Crystal; Symmetry; Functional; Remark; Top optical phonon [cm-1]; experiment
h-magnesium monoxide; No. 194; r²SCAN; without LO-TO splitting; 553; MgO (rocksalt, Fm-3m): highest zone-centre phonon 396 cm⁻¹ (single crystal, 300 K, infrared spectroscopic ellipsometry)